Simulation summary

r2SCAN meta-GGA predicts that TiRh2In in P4/mmm, #123 (remark: doubtful) has a resistivity times mean free path, ρλ (along c) of 53.58 10⁻¹⁶ Ω m². DFT-LDA predicts that W4Mo2C3Si3 in P3m1 has an energy of formation of -0.1 eV/atom. DD-RSH-CAM gives CsRbMg3SiAs4 in P2 (+4.5% shear strain between [010] and [100]) a calculated band gap of 2.1 eV. sX-LDA predicts that RbYS2 in P-3m1, #164 has a calculated band gap of 2.9 eV. Experiment gives RbYS2 (R-3m) a band gap of 4.04 eV (doped, band edge in photoluminescence excitation). r2SCAN+SOC predicts that LaWF6 in Fm-3m has a volume of 21 Å³/atom. GW (G0W0@PBE) gives 4H-tin(IV) sulfide (+3% biaxial strain in the (0001) plane) a calculated band gap of 1.8 eV. Measurements on unstrained SnS2 (4-layer polytype, P63mc) find a band gap of 2.22 eV (optical absorption). HSE06 hybrid DFT predicts that ordered CdS0.25Se0.25Te0.5 in R3m, #160 (-0.5% biaxial strain in the (0001) plane) has a volume of 31 Å³/atom. HSE06 hybrid DFT gives MgScIrGe in F-43m, #216 a calculated smallest direct gap of 1.210 eV. r2SCAN meta-GGA predicts that BaLaCl5 in C2/c, #15 has a calculated band gap of 4.4 eV. r2SCAN+SOC gives Rh4SiP in R-3m a density of states within about 0.2 eV of the Fermi level of 0.455 states/eV per atom. r2SCAN meta-GGA predicts that Ag3TiF7 in R3m, #160 (+1% uniaxial strain along [11-20]) has a lattice constant c of 9.694 Å, a density of 5.745 g/cm³, a mean distance to the nearest neighbour of 2.058 Å, a shortest distance from F to its first shell of neighbours of 1.915 Å, a longest distance from F to its first shell of neighbours of 1.979 Å and a mean transverse strain of -0.354 %. HSE06 hybrid DFT predicts that ordered VOI0.5Br1.5 in P1, #1 has a largest spin moment on one atom of 0.847 μB. PET-OMat-S+D3(BJ) (machine-learned potential) predicts that ordered AlP0.5As0.25Sb0.25 in Amm2, #38 has a lowest optical phonon at the zone centre (negative if imaginary) of 46.05 cm⁻¹, a mean lattice thermal conductivity at 300 K of 28.04 W/(m K) and a mean lattice thermal conductivity at 300 K with a single isotope of each element of 28.42 W/(m K). r2SCAN+D3(BJ) gives CuSe in Pmmn a lowest optical phonon at the zone centre (negative if imaginary) of 62.53 cm⁻¹. SevenNet-0+D3(BJ) (machine-learned potential) gives MgGeP2O8 in C2/m (-2% uniaxial strain along [001]) an energy relative to the unstrained cell of 1.537 meV/atom and a uniaxial stress, positive in tension of -2.370 GPa. r2SCAN meta-GGA gives Nb5In in P4/mmm a resistivity times mean free path, ρλ (along c) of 16.51 10⁻¹⁶ Ω m².